| Formula | Space group | Case | Method | Remark | Result | experiment |
|---|---|---|---|---|---|---|
| Ti-Mo-Al compound Ti6MoAl5 | #65 | - | HSE06 | - | computed band gap 0.0 eV | - |
| yttrium iridium silicide (YIr2Si2) | #129 | -2.4% uniaxial strain along [001] | r2SCAN | - | lattice constant a 4.147 Å; lattice constant c 9.590 Å; density 10.66 g/cm³; mean distance to the nearest neighbour 2.522 Å; shortest distance from Si to its first shell of neighbours 2.327 Å; longest distance from Si to its first shell of neighbours 2.422 Å | unstrained YIr2Si2 (P4/nmm): a = 4.094, c = 9.686 Å (powder XRD) |
| In3GaSe3S | Cm | - | r2SCAN | doubtful: it includes the strain energy of another functional's geometry | formation energy -0.7 eV per atom | - |
| Fe-Ni-Mn compound Fe4Ni3Mn | #47 | - | PBEsol | doubtful | lowest optical phonon at the zone centre (negative if imaginary) 164.4 cm⁻¹ | - |
| magnesium silver fluoride (Mg2AgF5) | #63 | - | PBE0-1/3 | without LO-TO splitting | highest zone-center phonon 535 cm⁻¹ | - |
| NbVTi4Si2C8 | #6 | - | r2SCAN | - | density of states within about 0.4 eV of the Fermi level 0.325 states/eV per atom | - |
| K2MnF4 | Fmmm | - | PBEsol | - | largest spin moment on one atom 4.377 μB | K2MnF4 (tetragonal, I4/mmm): ordered moment 4.5 μB (for Mn, neutron diffraction) |
| uranium palladium antimonide (UPdSb2) | #129 | +3% biaxial strain in the (001) plane | MS-PBEl | doubtful: the cells may be in different spin or electronic states, so their differences needn't come from the stated change | density of states within about 0.4 eV of the Fermi level 1.130 states/eV per atom; largest spin moment on one atom 2.063 μB | - |
| ordered TiTa0.5Nb0.5NiAl5 | #139 | - | PBEsol+SOC | - | magnetic moment 0.1 μB per atom | - |
| tetragonal Cr2B | - | - | vdW-DF3-opt2 | - | density of states within about 0.2 eV of the Fermi level 0.866 states/eV per atom | - |
| Ba2Mn2Rh2As3P | C2 | at 4.5 GPa | PBEsol | - | volume 19 Å³ per atom | - |
| Nb-Co compound NbCo2 | #194 | -4.5% biaxial strain in the (10-10) plane | HSE06 | doubtful: the cell isn't fully relaxed | volume 13 Å³ per atom | unstrained NbCo2 (Fd-3m): volume 12.95 Å³/atom (diffraction) |
| calcium antimonide (CaSb) | #194 | +1.5% biaxial strain in the (0001) plane | LAK | doubtful: the k-mesh, or the interpolation on it, may be too coarse | energy relative to the unstrained cell 4.274 meV/atom; mean in-plane stress, positive in tension 1.179 GPa | - |
| cubic Laves phase ZrCo2 | - | - | EAM (force field) | without LO-TO splitting | highest zone-center phonon 378 cm⁻¹ | - |
| L12 TiPt3 | Pm-3m | -2% uniaxial strain along [110] | MEAM (force field) | - | volume 15 Å³ per atom | unstrained TiPt3 (Pm-3m): volume 14.80 Å³/atom (diffraction) |
| strontium yttrium lutetium fluoride (SrYLuF8) | #15 | - | r2SCAN | - | electron effective mass 0.83 electron masses | - |